First-principles data

PBEsol run on Ag2O (space group R-3m), +3.6% biaxial strain in the (0001) plane finished: volume per atom = 14.1 A^3/atom; vs experiment: unstrained Ag2O (Pn-3m): volume = 17.98 Å³/atom (diffraction)
PBEsol run on Fe7Co3PdNi3 (space group P4mm, tetragonal) finished: length of lattice vector a = 2.582 Å, cell length c = 23.58 Å, density = 8.982 g/cc, mean nearest-neighbour distance = 2.459 Å
PBEsol run on SrAg2Sn3 (space group P6/mmm, hexagonal) finished: density of states within about 0.2 eV of the Fermi energy = 0.350 states/eV per atom
PBEsol run on CdGa4S7 (space group C2/c, monoclinic) finished: volume per atom = 22.5 A^3/atom
SevenNet-l3i5 (machine-learned potential) run on Mg2GaVO6 (space group R3, rhombohedral) finished: lowest zone-centre optic mode frequency (negative when imaginary) = 128.5 1/cm
MACE-MPA-0 (machine-learned potential) run on ScSbGa2O6 (space group R3, rhombohedral) finished: volume per atom = 11.7 A^3/atom
PET-MAD-S 1.6 (machine-learned potential) run on MgZnSSe (space group R3m, rhombohedral) finished: enthalpy of formation = -1.26 eV atom⁻¹
MACE-MPA-0 (machine-learned potential) run on Nb2MoNi (space group P4/mmm, tetragonal) finished: elastic stiffness coefficient c44 = 40.73 GPa, polycrystalline Poisson's ratio ν (Hill average) = 0.374, polycrystalline longitudinal sound velocity = 5.339 km/s, transverse wave speed c_T in a polycrystalline solid = 2.394 km/s, Debye temperature derived from elastic moduli = 320.9 K
vdW-DF-C09 run on La2CoSiGe (space group Cm), -2.4% uniaxial strain along [100] finished: density of states within about 0.2 eV of the Fermi energy = 0.790 states/eV per atom
GAM run on Ga2AlAs2Bi (space group P3m1, trigonal), same cell size and shape as Ga2AlAs2Sb finished: arithmetic mean of the Voigt and Reuss shear moduli = 27.75 GPa, polycrystalline Young's modulus (Hill) = 70.99 GPa, elastic stiffness coefficient c11 = 90.88 GPa, elastic stiffness coefficient c12 = 37.54 GPa, elastic stiffness coefficient c13 = 28.06 GPa, elastic stiffness coefficient c33 = 113.8 GPa
optB86b-vdW+SOC run on Ti2CoAl3 (space group P63/mmc) finished: calculated energy band gap = 0.00 eV
PBEsol run on Sc2Ag2Cu2InSn (space group P-4m2, tetragonal) finished: bulk elastic modulus = 106 GPa
LAK run on PbMoF6 (space group P312), -3% uniaxial strain along [0001] finished: net magnetization = 0.25 Bohr magnetons per atom
r2SCAN run on TiNi3 (space group P63/mmc) finished: density = 8.133 g/cc, mean nearest-neighbour distance = 2.472 Å, length of lattice vector a = 5.058 Å, cell length c = 4.127 Å, mean bond length between the Ti site and its 12 nearest neighbours = 2.542 Å
rVV10 run on monoclinic benzene (C6H6) (space group P21/c), at 1 GPa (remark: doubtful) finished: hole conductivity effective mass (directional harmonic mean) = 2.201 m_e
r2SCAN run on ScPb2TaO6 (space group P21/c, monoclinic) finished: electron band mass = 0.36 m_e